orthorhombic FeCo₁₀Ni [Pmm2, no. 25], 20 GPa by GGA-PBEsol -> net magnetization 1.48 μB per atom
FeNi3 [I4/mmm] by GGA-PBEsol (remark: not the ground state; doubtful) -> net magnetization 0.00 μB per atom [lab value: FeNi3 (Cu3Au type, Pm-3m): saturation moment per atom 1.2 μB (ordered, approximate)]
cubic Co₂GaGe [Fm3̄m, no. 225], ε_[111] = +0.75%, uniaxial by LDA -> net magnetization 0.22 μB per atom
BiMnO3 [C2/c], spins alternating (100) planes by GGA-PBEsol -> net magnetization 0.20 μB per atom [lab value: BiMnO3 (monoclinic distorted perovskite, C2/c): saturation moment per atom 0.72 μB (ceramic, 5 K, magnetometry)]